{"compound": "ordered Ga0.5Al0.5As", "space_group": "P3m1, no. 156", "method": "PET-OMAD-S (machine-learned potential)", "remark": "without LO-TO splitting", "highest phonon wavenumber at q = 0 (without LO–TO splitting) [cm-1]": 348}
{"compound": "KNbO3 (potassium niobium oxide)", "space_group": "Pm-3m, no. 221", "system": "-1% biaxial strain parallel to (001)", "method": "LAK", "mean atomic volume [Å³ per atom]": 12.8, "observed": "unstrained KNbO3 (P4mm): volume = 12.98 Å³/atom (diffraction)"}
{"compound": "ZnSiN2 (zinc silicon nitride)", "space_group": "R3m, no. 160", "system": "10 GPa", "method": "PBEsol", "hole conductivity effective mass (directional harmonic mean) [m_0]": 0.636}
{"compound": "Bi2Te3 (bismuth(III) telluride)", "system": "2D sheet, biaxially strained in plane by +2%", "method": "PBE", "ionization potential [eV]": 5.54}
{"compound": "AsGaP2S6", "space_group": "P21, no. 4", "method": "LDA", "calculated electronic band gap [eV]": 0.81}
{"compound": "IrPdPt2Si4", "space_group": "Pm, no. 6", "system": "+3% uniaxial strain parallel to [001]", "method": "LDA", "density of states within about 0.2 eV of the Fermi energy [states/eV per atom]": 0.257}
{"compound": "GaInSeTe", "space_group": "R3m, no. 160", "method": "PBE+D3(BJ)", "remark": "doubtful: the gap is so narrow that the bands may be inverted", "hole conductivity effective mass (directional harmonic mean) [m_0]": 0.091}
{"compound": "hcp Cu", "space_group": "P63/mmc", "system": "-2% biaxial strain in the (0001) plane", "method": "EAM (force field)", "mean atomic volume [Å³ per atom]": 11.5, "observed": "unstrained Cu (Fm-3m): volume = 11.81 Å³/atom (diffraction)"}
{"compound": "Cu2KNbSe4", "space_group": "Ama2, no. 40", "system": "-2.4% (001) biaxial strain, out-of-plane dimension fixed", "method": "r²SCAN", "remark": "doubtful", "hole conductivity effective mass (directional harmonic mean) [m_0]": 1.016}
{"compound": "Al3As2Sb", "space_group": "Cm", "system": "+3% biaxial strain in the (001) plane", "method": "HSE06@PBE", "calculated electronic band gap [eV]": 1.67}
{"compound": "hexagonal gallium(II) telluride", "space_group": "P63/mmc, no. 194", "method": "LDA", "density of states within about 0.2 eV of the Fermi energy [states/eV per atom]": 0.017}
{"compound": "Sn3N4", "space_group": "P31c", "method": "PBEsol", "remark": "without LO-TO splitting", "highest phonon wavenumber at q = 0 (without LO–TO splitting) [cm-1]": 753}